Simulation summary

Compound & Space group & System & Theory & Remark & Result & measured \\
\hline
C$_{30}$H$_{12}$O$_4$ & No. 2 & at 4 GPa & r2SCAN+D3(BJ) & doubtful: the cell isn't fully relaxed & volume 8.1 Å³/atom & C30H12O4 (P-1) at ambient pressure: volume = 9.64 Å³/atom (100 K, diffraction) \\
Ba3Fe2CuO8 & Pmmm & - & r2SCAN meta-GGA & - & density of states within about 0.4 eV of the Fermi level 0.170 states/eV per atom; spin polarisation near the Fermi level 23.44 %; largest spin moment on one atom 3.513 μB & - \\